First-principles data

InAl3P2As2 (Amm2, #38), +2.4% strain applied along the [100] axis by r2SCAN -> atomic volume 23.1 Å³ per atom
1T-VS2 (P-3m1, #164) by r²SCAN+D3(BJ) -> atomic volume 17.4 Å³ per atom
CuAgHgI4 (I-4) by rVV10 -> atomic volume 35.5 Å³ per atom
CaClI (C2/m, #12) by r²SCAN+D3(BJ) -> atomic volume 34.4 Å³ per atom
PdAuAgCu (I-4m2) by PBEsol -> atomic volume 14.9 Å³ per atom
TiGeO4 (I-4m2, #119), (110) plane strained biaxially by -2.4% by HSE06 -> atomic volume 10.6 Å³ per atom
BaInGa3 intermetallic (I-4m2, #119) by HSE06 -> atomic volume 24.5 Å³ per atom
lanthanum bismuth aluminum oxide (LaBiAl2O6) (R3, #146) by r²SCAN+D3(BJ)-ATM -> atomic volume 10.9 Å³ per atom
iron boride (FeB) (P-6m2, #187), (11-20) plane strained biaxially by +2.25% by PBEsol -> atomic volume 8.2 Å³ per atom [measured: unstrained FeB (Pnma): volume = 8.23 Å³/atom (300 K, diffraction)]
Pb4HgSSe4 (R3m) by r2SCAN -> atomic volume 36.0 Å³ per atom
ordered Ga0.5Al0.5P (P3m1, #156) by MACE-MPA-0 (machine-learned potential) -> atomic volume 20.9 Å³ per atom
Ba2ZnO2ClBr (I4mm, #107) by r2SCAN -> atomic volume 21.5 Å³ per atom
IrPdCuAl intermetallic (F-43m, #216) by HISS -> atomic volume 13.2 Å³ per atom
zirconium aluminum germanide (Zr4AlGe) (I422, #97) by SCAN+rVV10 -> atomic volume 20.2 Å³ per atom
CsZnSbCl6 (P312) by r2SCAN -> atomic volume 33.7 Å³ per atom
La2Sc3P4As (Imm2, #44) by HSE06 -> atomic volume 22.7 Å³ per atom